First-principles data

MoWTa6 (I4/mmm) by GGA-PBEsol → cell volume per atom 17.0 Å³/atom
Cu5Sn2S7 (C2), biaxial ε∥ = +1.2%, (100) plane by r²SCAN → cell volume per atom 19.7 Å³/atom [expt.: unstrained Cu5Sn2S7 (C2): volume 19.59 Å³/atom (293 K, diffraction)]
AlTa2C MAX phase, 5 GPa by r2SCAN+SOC → cell volume per atom 13.9 Å³/atom
RbKCdO2 (I4mm), -3% biaxial strain in the (001) plane by PBEsol+D3(BJ) → cell volume per atom 20.6 Å³/atom
TiZr3Sb2As2 (P-6m2) by r²SCAN → cell volume per atom 21.6 Å³/atom
CdRb2GeTe4 (I-42m) by HSE → cell volume per atom 36.8 Å³/atom
MoW (Cmm2), biaxial ε∥ = +1%, (001) plane by GGA-PBEsol → cell volume per atom 15.7 Å³/atom
Al2InNSb2 (Cm) by GGA-PBEsol → cell volume per atom 22.2 Å³/atom
Pd3Pt2Fe3 (P-4m2), biaxial ε∥ = +3%, (001) plane by MACE-MPA-0 (machine-learned potential) → cell volume per atom 14.7 Å³/atom
SnGeTe3 (P-31m), biaxial ε∥ = -3%, (0001) plane by optB88-vdW → cell volume per atom 32.4 Å³/atom
InGaP2 (Pmm2) by OFR2 → cell volume per atom 18.7 Å³/atom
Si4Se5S (C2/m) by GGA-PBEsol → cell volume per atom 19.9 Å³/atom
Ti2Ba3O7 (Imm2) by SevenNet-l3i5 (machine-learned potential) → cell volume per atom 14.9 Å³/atom
zinc-blende ZnSe (F-43m) by r²SCAN → cell volume per atom 22.7 Å³/atom [expt.: volume 22.76 Å³/atom (diffraction)]
Ga4Se3S (Cm) by r2SCAN+D3(BJ) → cell volume per atom 23.7 Å³/atom
PtNiSi4 (P21212) by GGA-PBEsol → cell volume per atom 14.6 Å³/atom
InGa2AlSb4 (C2) by LDA → cell volume per atom 29.1 Å³/atom
Ti4Fe (I4/m) by SevenNet-0 (machine-learned potential) → cell volume per atom 15.4 Å³/atom
C4HN5 (P21/c) by PET-OMAD-S+D3(BJ) (machine-learned potential) → cell volume per atom 12.0 Å³/atom [expt.: volume 12.72 Å³/atom (200 K, diffraction)]
CSe2 (Pbcn) by HSE06+D3 → cell volume per atom 33.9 Å³/atom
HfCa2O4 (I4/mmm), 15 GPa by HSE → cell volume per atom 12.9 Å³/atom
AlNaO2 (P63/mmc) by GGA-PBEsol → cell volume per atom 11.2 Å³/atom
Pb2C (Fm-3m) by HSE → cell volume per atom 23.2 Å³/atom
C5H5BrNO4Re (P-1), 3 GPa by HSE06+D3(BJ) → cell volume per atom 10.7 Å³/atom [expt.: C5H5BrNO4Re (P-1) at ambient pressure: volume 12.58 Å³/atom (293 K, diffraction)]
alpha-PbO2 (Pbcn), under uniaxial strain of -2.4% in the [100] direction by r²SCAN → cell volume per atom 13.8 Å³/atom [expt.: unstrained PbO2 (Pbcn): volume 13.49 Å³/atom (diffraction)]
AuPd2Te6 (P-31m), biaxial ε∥ = -2.4%, (0001) plane by GGA-PBEsol → cell volume per atom 23.9 Å³/atom
GeMoF6 (R-3) by GGA-PBEsol → cell volume per atom 15.9 Å³/atom
Pt5Rh (Cmmm) by r2SCAN+SOC → cell volume per atom 15.0 Å³/atom
CuRh8 (I4/mmm), 8 GPa by r²SCAN → cell volume per atom 13.2 Å³/atom
GaAl3 (Pm-3m) by vdW-DF3-opt1 → cell volume per atom 16.6 Å³/atom
BiInAu2Pd (P3m1) by MACE-MPA-0 (machine-learned potential) → cell volume per atom 25.3 Å³/atom
CoNiGa2 (P4/mmm), P4/mmm order with 33% unlike pairs by GGA-PBEsol → cell volume per atom 11.7 Å³/atom